Simulation summary

* Ga₂AlAs₃ (Cmc2₁), -1% uniaxial strain along [100]: HSE06 lattice parameter along the a axis 3.965 angstrom, length of lattice vector b 20.85 angstrom, cell length c 6.596 angstrom, ρ_calc 4.765 g cm⁻³, mean NN distance 2.447 angstrom, smallest first-neighbour distance of arsenic 2.443 angstrom
* CsLiTeBr₄Cl₂ (C2), at 8 GPa: GLLB-SC (remark: doubtful) electron effective mass m* 1.30 m_e
* Al₄N₂AsSb (Pmm2), +2% biaxial strain in the (100) plane, other dimensions held: HSE06 density of states within about 0.2 eV of the Fermi energy 0.138 states/eV per atom
* beta′-TaRu: HLE17 density of states within about 0.2 eV of the Fermi energy 1.192 states/eV per atom, ⟨v_F⟩ 4.385 10⁵ m/s
* NiCuCl₆ (R-3): SCAN+rVV10 density of states within about 0.2 eV of the Fermi energy 0.927 states/eV per atom
* CuV₂O₆ (Amm2): PBEsol calculated E_gap 0.55 eV
* Fe2Si (P-3m1): WC calculated E_gap 0.00 eV
* C₈H₈I₄ (P2₁/c), +3% uniaxial strain along [010]: rVV10 orientationally averaged effective hole mass (harmonic average) 1.380 m_e, elastic strain energy 0.554 meV per atom, σ (uniaxial, tension positive) 0.385 GPa
* NiPtCu3 (Imm2): HSE06 calculated E_gap 0.00 eV
* K₂N₂F (C2/m): MS1 formation energy from the elements -1.13 eV/atom
* Bi2Si3O9 (P63/m), -0.75% biaxial strain in the (10-10) plane: HSE06 calculated E_gap 5.02 eV
* TiSeS₄ (P2/m), -3.6% biaxial strain in the (100) plane: r2SCAN median optical excitation energy 2.539 eV
* Ti₄AlSnC₂ (P-6m2), on the lattice of Ti4AlGeC2: PBEsol density of states within about 0.2 eV of the Fermi energy 0.329 states/eV per atom
* ZnV₂O₆ (Amm2): HSE06 calculated minimum direct energy gap 3.394 eV [measured: ZnV2O6 (C2/m): smallest direct gap 2.6 eV (powder, diffuse reflectance)]
* RbTaI₆ (R-3m): HSE06 electron effective mass m* 1.61 m_e
* ordered Hf₁.₅Ti₀.₅CS (P-3m1), -1.2% biaxial strain in the (0001) plane: PBEsol volume 13.7 Å^3/atom
* ordered Ga₀.₈₇₅Al₀.₁₂₅Te₀.₃₇₅Se₀.₆₂₅ (P3m1), at 8 GPa: r2SCAN+D3(BJ) calculated E_gap 0.44 eV
* In5BAs6 (Pm), +2% biaxial strain in the (001) plane: PBEsol elastic strain energy 6.762 meV per atom, average of the two in-plane principal stresses (tension taken as positive) 2.255 GPa
* RbPH (P1), on the lattice of CsPH: PBEsol calculated E_gap 1.73 eV
* ZrP₂O₆H₂ (P-3m1), +0.8% biaxial strain in the (0001) plane: rev-vdW-DF2 orientationally averaged effective hole mass (harmonic average) 1.911 m_e, elastic strain energy 0.936 meV per atom, average of the two in-plane principal stresses (tension taken as positive) 1.619 GPa
* Mn₈Co₁₀NiPd (I4/mmm), at 2.5 GPa: PBEsol relative volume change -1.153 %
* W₂MoS₄Se₂ (P-6m2): PBEsol+DMFT long-time d-shell moment in the paramagnet (maximum over sites) 0.000 Bohr magnetons, largest instantaneous d-shell moment m_inst 1.746 Bohr magnetons
* MnFe₂Ni₂Ir₇ (Cmm2): HSE06 (remark: doubtful) formation energy from the elements -0.10 eV/atom
* CrF₆ (R-3), +0.75% biaxial strain in the (11-20) plane: rev-vdW-DF2 elastic strain energy -0.346 meV per atom, average of the two in-plane principal stresses (tension taken as positive) 0.192 GPa
* VCd₃ (Pm-3m): LAK density of states within about 0.2 eV of the Fermi energy 0.644 states/eV per atom, ⟨v_F⟩ 5.354 10⁵ m/s, spin polarisation of the electronic states near the Fermi level 28.83 %, largest on-site spin moment 2.809 Bohr magnetons
* C₆Cl₂N₂S₄ (P2₁/c): r2SCAN+D3(BJ) lowest zone-centre optic mode frequency (negative when imaginary) 27.24 cm-1
* Ge₄Si₃ (R3m): HSEsol calculated minimum direct energy gap 1.283 eV
* ScZn₃AlO₆ (R3m), at 1.5 GPa: r2SCAN orientationally averaged effective hole mass (harmonic average) 1.196 m_e
* Mg2Pt9Pd (P4/mmm): r2SCAN density of states within about 0.4 eV of the Fermi energy 0.818 states/eV per atom, shear modulus (VRH average) 82.51 GPa, Young's modulus (Voigt–Reuss–Hill average) 220.2 GPa, elastic stiffness constant C11 297.1 GPa, elastic stiffness constant C12 184.3 GPa, elastic stiffness constant C13 182.0 GPa
* RaSrCaFeS₆ (F-43m), spins ferromagnetic: HSE06 largest on-site spin moment 2.991 Bohr magnetons
* C₂₇H₂₂N₂O (P-1), at 2 GPa: rVV10 electron effective mass m* 2.00 m_e
* Cu2NiAl3 (P4/mmm): SCAN power reflection coefficient at 589 nm 66.32 %, index of refraction at 589 nm 2.817, extinction coefficient at 589 nm 4.347, index of refraction at 193 nm 1.237, extinction coefficient at 193 nm 2.182